Calculated properties

- GaSb3As4 (No. 160): GGA-PBE volume 35 Å³ per atom
- ordered W0.5Mo0.5O3 (No. 191): PET-OMAD-S (machine-learned potential) bulk modulus 171 GPa
- ZrBr4 (No. 13), (001)-plane biaxial strain: -1.5%: optB86b-vdW computed band gap 2.7 eV
- ScTaSb2Cl2 (No. 10): PBE+D3(BJ) formation energy -0.7 eV per atom
- ordered ZrS1.5Se0.5, freestanding sheet: HSE06@PBE computed band gap 1.7 eV
- MgZrO3 (No. 38): SevenNet-l3i5 (machine-learned potential) (remark: without LO-TO splitting) highest zone-center phonon 674 cm⁻¹
- W2Mo2S7Se (Pm), -0.5% biaxial strain in the (001) plane: PBE+D3(BJ) volume 17 Å³ per atom
- rock-salt SiC (Fm-3m): vdW-DF-cx density of states within about 0.2 eV of the Fermi level 0.157 states/eV per atom, mean Fermi velocity 5.055 10⁵ m/s
- MnCoNi6 (No. 123), +3% strain applied along the [001] axis: MEAM (force field) volume 11 Å³ per atom
- BiTe (No. 225): GGA-PBE (remark: without LO-TO splitting) highest zone-center phonon 90 cm⁻¹; vs observed: BiTe (P-3m1): highest zone-centre phonon = 128 cm⁻¹ (film, Raman at room temperature)
- AgSbPCl (No. 38): PBE+D3(BJ) longest distance from Sb to its first shell of neighbours 3.120 Å
- AlN (No. 194): PET-MAD-S 1.6 (machine-learned potential) elastic Debye temperature 1104 K; vs observed: AlN (wurtzite, P63mc): Debye temperature = 1150 K
- GaAlO3 (No. 4): GW (G0W0@PBE) computed smallest direct gap 5.985 eV; vs observed: GaAlO3 (alloy, R-3c): band gap = 6.45 eV (film, XPS energy-loss onset)
- Na2HfWO6 (No. 5): HSE06@PBE computed smallest direct gap 5.365 eV
- WReS3Te (P3m1): SevenNet-0 (machine-learned potential) (remark: doubtful: it includes the strain energy of another functional's geometry) formation energy -0.4 eV per atom
- In4GaNAs4 (No. 107): GGA-PBE formation energy 0.1 eV per atom
- NaCl-type InTe: DFT-LDA density of states within about 0.2 eV of the Fermi level 0.453 states/eV per atom
- Sn2CGe (No. 115): r²SCAN elastic constant C33 130.5 GPa, elastic constant C44 59.02 GPa
- LaOH (No. 70), at a pressure of 6 GPa: r2SCAN+SOC volume 16 Å³ per atom
- ordered Sn0.25Ge0.75Te (No. 166), +2.4% biaxial strain in (10-10), no Poisson relaxation: GGA-PBE energy relative to the unstrained cell 11.27 meV/atom, mean in-plane stress, positive in tension 2.445 GPa
- Mg10GeBi (No. 5): SevenNet-0 (machine-learned potential) volume 23 Å³ per atom
- ZnSnN2 (R3m): SevenNet-0 (machine-learned potential) volume 14 Å³ per atom
- Mn5FeGe2 (No. 38), +1.5% shear deformation between [100] and [010]: GGA-PBEsol mean distance to the nearest neighbour 2.470 Å, shortest distance from Mn to its first shell of neighbours 2.446 Å, longest distance from Mn to its first shell of neighbours 2.647 Å
- Hf2Zr2C3N (No. 166), +2.4% biaxial strain in (0001), no Poisson relaxation: GGA-PBEsol density of states within about 0.2 eV of the Fermi level 0.165 states/eV per atom, energy relative to the unstrained cell 25.71 meV/atom, mean in-plane stress, positive in tension 13.52 GPa